DFT results

* SnMo2S5Se (Cm): r2SCAN+rVV10 (remark: without LO-TO splitting) highest zone-center phonon 453 cm⁻¹
* ZrCuIn2 (P4/mmm): MACE-MPA-0 (machine-learned potential) (remark: without LO-TO splitting) highest zone-center phonon 190 cm⁻¹
* RbAuC$_2$ (#123): r²SCAN (remark: without LO-TO splitting) highest zone-center phonon 2023 cm⁻¹; vs experiment: highest zone-centre phonon 1991 cm⁻¹ (powder, Raman)
* Ag2Pd3Zn (P4/mmm): HSE06 (remark: without LO-TO splitting) highest zone-center phonon 207 cm⁻¹
* K2InF5 (P4/mmm): r2SCAN+D3(BJ)-ATM (remark: without LO-TO splitting) highest zone-center phonon 586 cm⁻¹
* Mo2GeSi3 (C2): MACE-MPA-0 (machine-learned potential) (remark: without LO-TO splitting) highest zone-center phonon 357 cm⁻¹
* Mg$_2$Rh$_3$In (#65), uniaxially strained by -1.5% along [100]: r²SCAN (remark: without LO-TO splitting) highest zone-center phonon 314 cm⁻¹
* Li$_4$CuNBrCl (#44): r²SCAN (remark: without LO-TO splitting) highest zone-center phonon 764 cm⁻¹